Calculated properties

[PBEsol] ScO2 (P-1), +1% uniaxial strain along [001] (remark: without LO-TO splitting): maximum zone-center phonon frequency (no LO-TO splitting) = 1043 1/cm
[PBEsol] Li3YSc2S3Te3 (P31m) (remark: without LO-TO splitting): maximum zone-center phonon frequency (no LO-TO splitting) = 389 1/cm
[PBEsol] Cd2P2O7 (C2/m) (remark: without LO-TO splitting): maximum zone-center phonon frequency (no LO-TO splitting) = 1060 1/cm
[r2SCAN] HfRhP (F-43m) (remark: without LO-TO splitting): maximum zone-center phonon frequency (no LO-TO splitting) = 251 1/cm
[PET-OMAD-S (machine-learned potential)] Ba2AuO2Br (R-3m) (remark: without LO-TO splitting): maximum zone-center phonon frequency (no LO-TO splitting) = 572 1/cm
[r2SCAN] ordered In0.6Ga0.4P (R3m) (remark: without LO-TO splitting): maximum zone-center phonon frequency (no LO-TO splitting) = 375 1/cm
[PET-OMAD-S (machine-learned potential)] LiGeP (R3m) (remark: without LO-TO splitting): maximum zone-center phonon frequency (no LO-TO splitting) = 502 1/cm
[r2SCAN] Fr2LuAgBr6 (Fm-3m), -0.75% uniaxial strain along [110] (remark: without LO-TO splitting): maximum zone-center phonon frequency (no LO-TO splitting) = 184 1/cm
[PBEsol] B3N2P (I-4m2) (remark: without LO-TO splitting): maximum zone-center phonon frequency (no LO-TO splitting) = 1035 1/cm
[PET-MAD-S 1.6 (machine-learned potential)] Sn4SSe3 (Pmmm), on the lattice of Pb4SSe3 (remark: without LO-TO splitting): maximum zone-center phonon frequency (no LO-TO splitting) = 148 1/cm
[r2SCAN] Sc4Ga3N7 (R3m) (remark: without LO-TO splitting): maximum zone-center phonon frequency (no LO-TO splitting) = 694 1/cm
[PBEsol] CdSe (P21/m), at 1.5 GPa (remark: without LO-TO splitting): maximum zone-center phonon frequency (no LO-TO splitting) = 235 1/cm
[vdW-DF3-opt1] Sr2PtH4 (I4/mmm), -1% biaxial strain in the (001) plane (remark: without LO-TO splitting): maximum zone-center phonon frequency (no LO-TO splitting) = 1986 1/cm
[PBEsol] Mg2InHf3Ir6 (Immm) (remark: without LO-TO splitting): maximum zone-center phonon frequency (no LO-TO splitting) = 317 1/cm
[SevenNet-l3i5 (machine-learned potential)] PtIn2 (Fm-3m) (remark: without LO-TO splitting): maximum zone-center phonon frequency (no LO-TO splitting) = 119 1/cm
[r2SCAN] Fr2MoAuI6 (Fm-3m) (remark: without LO-TO splitting): maximum zone-center phonon frequency (no LO-TO splitting) = 158 1/cm
[optPBE-vdW] ceria (CeO2), +1.5% biaxial strain in the (111) plane (remark: without LO-TO splitting): maximum zone-center phonon frequency (no LO-TO splitting) = 412 1/cm [experiment: unstrained CeO2 (fluorite, Fm-3m): highest zone-centre phonon 465 cm⁻¹]
[PET-OMat-S (machine-learned potential)] ZrTaV2Ge2 (P4mm) (remark: without LO-TO splitting): maximum zone-center phonon frequency (no LO-TO splitting) = 306 1/cm
[PBEsol] Ba4PBiO (I4mm), +1.5% shear strain between [100] and [001] (remark: without LO-TO splitting): maximum zone-center phonon frequency (no LO-TO splitting) = 290 1/cm
[PBEsol] LuScO2S (P4mm) (remark: without LO-TO splitting): maximum zone-center phonon frequency (no LO-TO splitting) = 594 1/cm
[r2SCAN] beta-WSi2, +1.6% uniaxial strain along [11-20] (remark: without LO-TO splitting): maximum zone-center phonon frequency (no LO-TO splitting) = 424 1/cm [experiment: WSi2 (I4/mmm): highest zone-centre phonon 450 cm⁻¹ (film, Raman scattering)]
[PBEsol] SrAgSi3 (I4mm), +1.2% biaxial strain in the (110) plane (remark: without LO-TO splitting): maximum zone-center phonon frequency (no LO-TO splitting) = 346 1/cm
[r2SCAN+D3(BJ)] MgBi2Te4 (R-3m), +2.4% shear strain between [0001] and [1-100] (remark: without LO-TO splitting): maximum zone-center phonon frequency (no LO-TO splitting) = 219 1/cm
[HSE06] RbLiZnF6 (P312), +1.5% uniaxial strain along [0001], other dimensions held (remark: without LO-TO splitting): maximum zone-center phonon frequency (no LO-TO splitting) = 470 1/cm
[PBEsol] BaSi4O9 (C2), on the lattice of PbSi4O9 (remark: without LO-TO splitting): maximum zone-center phonon frequency (no LO-TO splitting) = 1028 1/cm
[MACE-MPA-0 (machine-learned potential)] Mg2ScAg (F-43m) (remark: without LO-TO splitting): maximum zone-center phonon frequency (no LO-TO splitting) = 247 1/cm
[PBEsol] Hg2Cd2Se2TeS (P1) (remark: without LO-TO splitting): maximum zone-center phonon frequency (no LO-TO splitting) = 258 1/cm
[r2SCAN] Ca3Cd2Cu2As4 (P-3m1), -0.75% biaxial strain in the (11-20) plane (remark: without LO-TO splitting): maximum zone-center phonon frequency (no LO-TO splitting) = 245 1/cm
[PBEsol] ZnIn6SiN8 (P-42m) (remark: without LO-TO splitting): maximum zone-center phonon frequency (no LO-TO splitting) = 730 1/cm
[PBEsol] RbNaO (F-43m) (remark: without LO-TO splitting): maximum zone-center phonon frequency (no LO-TO splitting) = 225 1/cm
[r2SCAN] PdRu7Si4 (I-42m), on the lattice of PdPt7Si4 (remark: without LO-TO splitting): maximum zone-center phonon frequency (no LO-TO splitting) = 359 1/cm
[PBEsol] CdZn4SSe4 (R3m) (remark: without LO-TO splitting): maximum zone-center phonon frequency (no LO-TO splitting) = 314 1/cm